DFT results

Within r2SCAN meta-GGA, AlAsGa2P2 (Imm2) is found to have a volume of 21 Å³/atom.
HfSeTe (P3m1) (ε_[11-20] = +2.4%, uniaxial) was studied in rVV10, where its volume equals 29 Å³/atom.
Cs3KLi4O4 (P1) was studied in HSE06 hybrid DFT, where its computed band gap Eg equals 2.8 eV.
Within r2SCAN+D3(BJ)-ATM, BiI3Zn3 (Pm) is found to have a softest optical mode frequency at q = 0 (negative if unstable) of 25.03 1/cm.
baddeleyite-type TiO2 (P21/c) (+4.5% shear strain between [100] and [010]) was studied in DFT (PBEsol), where its static dielectric constant equals 28. When unstrained TiO2 (rutile, P42/mnm) is measured, the static permittivity is 173 (single crystal, along the principal crystal axis).
Within PET-OMat-S+D3(BJ) (machine-learned potential), C3Si5 (I-42m) is found to have a volume of 12 Å³/atom.
Mg2NiN2 (C2/m) (+3% biaxial strain in the (001) plane, other dimensions held) was studied in PET-MAD-S 1.6 (machine-learned potential) (remark: without LO-TO splitting), where its ω_max(Γ) equals 693 1/cm.
Within SCAN+rVV10, α-HgS is found to have a volume of 25 Å³/atom. Experiment gives it a volume of 23.55 Å³/atom (diffraction).
Within DFT (PBEsol), Al3NiRu2 (P-3m1) is found to have a ΔEf of -0.7 eV/atom.
Within r2SCAN+rVV10, KGaO2 (Pna21) is found to have a volume of 15 Å³/atom. Measurements on KGaO2 (Pbca) find a volume of 15.07 Å³/atom (diffraction).
Within PET-OMat-S (machine-learned potential), AlAsIn2Sb2 (I-4m2) ((001)-plane biaxial strain: +1.5%) is found to have an average κL at 300 K of 11.60 W/m·K, a lattice contribution to the thermal conductivity normal to the c axis at 300 K of 13.01 W/m·K and a κl,avg (300 K, no isotope scattering) of 11.65 W/m·K.
Cu2Ge2Sm (I4/mmm) was studied in DFT (PBEsol) (remark: not the ground state), where its magnetization M equals 1.1 μB/atom.